r2SCAN run on Li2CaBaP2 [P-3m1] finished: calculated band-gap energy = 1.1 eV
r2SCAN run on ScAgIn2 [Fm-3m] finished: calculated band-gap energy = 0.0 eV
HLE17 run on Al3PSb2 [P3m1], at 1.5 GPa finished: calculated band-gap energy = 0.9 eV
HSEsol run on Al2In2NSb3 [P3m1] finished: calculated band-gap energy = 0.0 eV
r2SCAN+rVV10 run on ScLuTe2BrCl [Pmm2], (001) plane strained biaxially by +1.5% finished: calculated band-gap energy = 0.9 eV
PBEsol+SOC run on Cu2RhTi [I4/mmm] finished: calculated band-gap energy = 0.0 eV
CAM-B3LYP run on PbCdSnS3 [P3m1] (remark: doubtful: it relaxed to a cell whose proportions differ from the given one's by over 8%) finished: calculated band-gap energy = 3.9 eV
HSE06 run on MgIn2Se4 [I-42m] finished: calculated band-gap energy = 2.0 eV
HSE06 run on Pt2Ta2Sr [I4/mmm] finished: calculated band-gap energy = 0.0 eV
rev-vdW-DF2 run on Al4GaP2As3 [I-4m2], uniaxially strained by +1.5% along [110] finished: calculated band-gap energy = 1.4 eV
PBE0 run on ZnCdSi2As4 [I-4], (100) plane strained biaxially by +1% finished: calculated band-gap energy = 2.3 eV
PBEsol run on CuNiSc [Cmcm] finished: calculated band-gap energy = 0.0 eV
HSEsol run on Nb4C2PS [P-6m2] finished: calculated band-gap energy = 0.0 eV
rev-vdW-DF2 run on HfNa2Rb2Te4 [C222] finished: calculated band-gap energy = 1.8 eV
r2SCAN run on Cs2TlVSe4 [I-42m], at 0.5 GPa finished: calculated band-gap energy = 1.8 eV
r2SCAN run on Ga2In2YN5 [Imm2] finished: calculated band-gap energy = 0.8 eV
PBEsol run on Y2PtTe [R-3m] finished: calculated band-gap energy = 0.0 eV
LDA run on Ag3ScY2O6 [C2/m] finished: calculated band-gap energy = 2.3 eV
HSE06 run on CaSnO2S [P4mm] finished: calculated band-gap energy = 1.8 eV
BLYP run on zinc germanium nitride (ZnGeN2) [R-3m], (10-10) plane strained biaxially by +2% finished: calculated band-gap energy = 0.4 eV; vs measured: unstrained ZnGeN2 (Pna21): band gap 3.4 eV (photoluminescence)
PBEsol run on HgBe2S2Te [P3m1] finished: calculated band-gap energy = 0.0 eV
HSE06 run on alpha-Ti [P63/mmc], +0.5% uniaxial strain along [11-20] finished: calculated band-gap energy = 0.0 eV; vs measured: unstrained Ti (P63/mmc): band gap 0 eV (a metal, no gap)
HSE12 run on KSeS7 [Cm] finished: calculated band-gap energy = 0.0 eV
r2SCAN run on Au2Ta [P6_3/mmc], in the TaRh2 lattice finished: calculated band-gap energy = 0.0 eV
r2SCAN run on Ba3SSe2 [P-3m1] finished: calculated band-gap energy = 2.4 eV
PBEsol run on Cu5YTe [P4/mmm], in the YPd5Te lattice finished: calculated band-gap energy = 0.0 eV
r2SCAN run on TiMgLi2Se4 [I-4] finished: calculated band-gap energy = 2.2 eV
HSE12 run on BiTa2K3O9 [P-3m1] finished: calculated band-gap energy = 3.6 eV
HISS run on TiZrHfS6 [P3m1], uniaxially strained by +0.75% along [11-20] (remark: doubtful: the cells may differ in a second way, such as a distortion that only some of them made, so their differences needn't come from the stated change) finished: calculated band-gap energy = 1.6 eV
HSE06 run on Ga3In3P4Sb2 [P3m1], +3% shear deformation between [11-20] and [1-100] finished: calculated band-gap energy = 0.0 eV
LDA run on AuLaO3 [Ama2] finished: calculated band-gap energy = 1.9 eV
PBEsol+D4 run on LuKO2 [R-3m] finished: calculated band-gap energy = 3.6 eV